Computed values

Cu₃TeS₃Cl (No. 160) (-0.8% biaxial strain in the (0001) plane) was studied in DFT-HSE06, where its calculated band gap equals 1.83 eV.
Within MS2, K₂CaH₂Cl₂ (No. 123) (on the lattice of K2CaH2Br2) is found to have a calculated band gap of 4.06 eV.
Within GW (G₀W₀@PBE), TlPbI3 (Pm-3m) is found to have a calculated band gap of 1.79 eV. Experimentally, TlPbI3 (Cmcm) has a band gap of 2.17 eV (single crystal, UV-vis-IR absorption spectroscopy).
Within GW (G₀W₀@PBE), monoclinic InSe (No. 12) is found to have a calculated band gap of 1.02 eV. As measured, InSe (hexagonal) has a band gap of 1.32 eV (30 K).